Simulation summary

| crystal | space group | case | functional | remark | result | measured |
|---|---|---|---|---|---|---|
| AgAlCu2 | P4mm | neutral Ag(Cu) center (8-fold site), pure-element reservoirs, 32-atom supercell | BEEF-vdW | doubtful: it includes the strain energy of another functional's geometry | E_form 0.81 eV | - |
| SrGeF6 | R-3m | - | DFT-PBEsol | - | lowest Γ-point phonon frequency excluding acoustic modes (imaginary reported as negative) 24.06 cm⁻¹ | - |
| NbS3-I | P-1 | two-dimensional (2D) nanosheet, 2-layer-thick film | r²SCAN+D3(BJ) | - | cleavage energy 0.40 J/m^2 | - |
| O3SrTi | R-3 | (11-20) face, 5.4 Å thick | r²SCAN+D3(BJ)-ATM+SOC | - | conduction band minimum below the vacuum level 1.97 eV | O3SrTi (perovskite, Pm-3m): electron affinity = 4.1 eV (single crystal) |
| AlGa2Mg3 | - | slab model of the (010) surface, approximately 7 Å in thickness, {001}-oriented with respect to the parent tetragonal axes | HSE12+SOC | - | computed band gap 0.00 eV | - |
| AuCuIn4 | P4/mmm | (101) face, 14.8 Å thick | DFT-r2SCAN | - | average nearest-neighbor distance 2.741 Å; film thickness measured between the outermost atomic centers 13.04 Å; minimum nearest-neighbour distance 2.690 Å | - |
| MgTi2Pt2 | P4/mbm | - | EAM (force field) | doubtful: it relaxed to a cell whose proportions differ from the given one's by over 8% | atomic volume 17.8 A^3/atom | - |
| Ir3Ti2V | P4/mmm | - | DFT-r2SCAN | - | average DOS within approximately ±0.2 eV of the Fermi level 0.975 states/eV per atom | - |
| ordered LiAl0.5Ga0.5TeSe | P1 | - | DFT-HSE06 | doubtful: it includes the strain energy of another functional's geometry | mixing energy relative to Li2AlGaTe4 and Li2AlGaSe4 in the Pc structure 15.62 meV per atom | - |
| HIOPb | C2/m | two-dimensional (2D) nanosheet, 3-layer-thick film | DFT-HSE06 | - | conduction band minimum below the vacuum level 3.37 eV | - |
| CsLiSeO4 | F-43m | (110) surface, 14.4 Å film | DFT-HSE06 | - | computed minimum direct band gap 5.643 eV | - |
| Pt8Ag | P-31m | (0001) surface, 13.6 Å film | EAM (force field) | - | surface energy per unit area 2.31 J/m^2 | - |
| Ge2Pd5Pt3Si4Sn2Zr8 | Cm | - | DFT-PBEsol | - | electron band mass 0.71 m0 | - |
| Mg6AuGa | I4/mmm | (100) surface, 12.3 Å film | r²SCAN+D3(BJ) | - | surface energy per unit area 0.85 J/m^2 | - |
| Cl2H2MgO | Pnma | - | DFT-HSE06 | - | computed max. energy gap near EF 7.052 eV; computed energy separation between the highest filled and lowest empty states 7.052 eV | - |
| Ge2N4Sn | I-42d | neutral v(N) center, pure-element reservoirs, 28-atom supercell | DFT-PBEsol | - | E_form 1.79 eV | - |